DFT results

According to r2SCAN, interstitial N in Ti2C in Fd-3m has a binding energy of one added N atom of 4.32 eV, a volume that one added N atom takes up of -1.5 Å³ and a change of the cell's net moment with one N atom added of 0.00 μB.
At the r2SCAN level, GaNbTi2(221) in Cmcm, #63 shows a work function of 4.30 eV.
According to r2SCAN, Bi15O48OsSc16 in P1, #1 has a density of 7.37 g/cm³, an energy above competing phases of 66 meV/atom and a cohesive energy of 5.54 eV/atom.
At the r2SCAN level, O11P4Zn in P-1, #2 shows a shear modulus of 33 GPa and a Young's modulus of 76 GPa.
According to r2SCAN, CsCl-type NiSi(111) (non-spin-polarized) has a work function of 4.71 eV. In the lab, NiSi (Pnma) shows a work function of 4.82 eV.
According to r2SCAN+rVV10, K2NiF4-type Ca2SiO4 in I4/mmm has a density of 3.90 g/cm³, an energy above competing phases of 126 meV/atom and a cohesive energy of 6.18 eV/atom. Measurements on Ca2SiO4 (phase not stated) find a density of 2.97 g/cm³ (293 K, approximate).
At the r2SCAN+rVV10 level, a neutral Fe monovacancy (V_Fe) in Ce2FeRu3 in R-3m, #166 (Fe-rich regime) shows a defect formation energy of 1.67 eV.
According to a hydrogen-like model (on r2SCAN's band mass), a Tl-on-Zn substitution (Tl_Zn) in chalcopyrite GeP2Zn in I-42d, #122 (remark: a hydrogen-like estimate) has a defect's donor level, below the conduction-band bottom of 0.03 eV and a defect's deepest level, from the nearer band edge of 0.03 eV.
At the r2SCAN level, MgS3Zn2 in Cc, #9 shows a net moment of 0.00 μB per atom.
According to r2SCAN, Ag2Ga3La(10-10) in P6/mmm, #191 has a surface energy of 0.81 J/m².
According to r2SCAN+rVV10, Ni8Zn in P-31m, #162 has a largest atomic moment of 0.70 μB, a magnetisation of 0.60 T, a size of the spin polarisation at Fermi level of 70 % and a lead of parallel spins over the best other order of 23 meV per magnetic atom.
According to r2SCAN, CaP2Rh3 in C2/m, #12 has a shear modulus of 73 GPa and a Young's modulus of 191 GPa.
According to PBEsol, AuGa2Zr in P4/mmm, #123 has a shear modulus of 56 GPa and a Young's modulus of 147 GPa.
According to r2SCAN+rVV10, Rb2TeCl4 in I4/mmm has a computed band gap of 2.32 eV.
At the r2SCAN+rVV10 level, GeO8Ti3 in C222, #21 shows an energy of formation of -2.97 eV per atom.
According to r2SCAN, B36MgSc8Ti9 in R-3m, #166 has a volume of 9.2 Å³ per atom.
According to HSE06 with spin-orbit coupling, Al2Ca3P4 in C2/c, #15 has an excess of the least direct gap over the band gap by HSE06 with spin-orbit coupling of 0.00 eV and a narrowing of HSE06's band gap by spin-orbit coupling of 0.00 eV.
At the r2SCAN level, TiCuAl in Imma shows a density of 5.30 g/cm³, an energy above competing phases of 10 meV/atom, a cohesive energy of 4.45 eV/atom and a states at Fermi level of 0.46 per eV per atom.
At the r2SCAN level, the (411) surface of CoPt8 in I4/mmm shows a work function of 5.44 eV.
According to r2SCAN+rVV10, Bi4Pb5(31-1) in C2/m, #12 has a work function of 3.87 eV.
According to the study of doping limits (r2SCAN+rVV10, against HSE06's band edges), Nd2TeS2 in Pnma has a p-type doping limit above the valence-band top of -0.16 eV, a n-type doping limit below the conduction-band bottom of -1.37 eV and a higher doping limit of -0.16 eV.
According to r2SCAN, NiRh18Zn10B8 in P4/mbm has an energy of formation of -0.44 eV per atom.
At the r2SCAN+rVV10 level, stephanite (Ag5S4Sb) shows a volume of 20.6 Å³ per atom. In the lab, it shows a volume of 21.06 Å³/atom (diffraction).
According to r2SCAN, CuHf4Ru in F-43m, #216 has a volume of 19.0 Å³ per atom.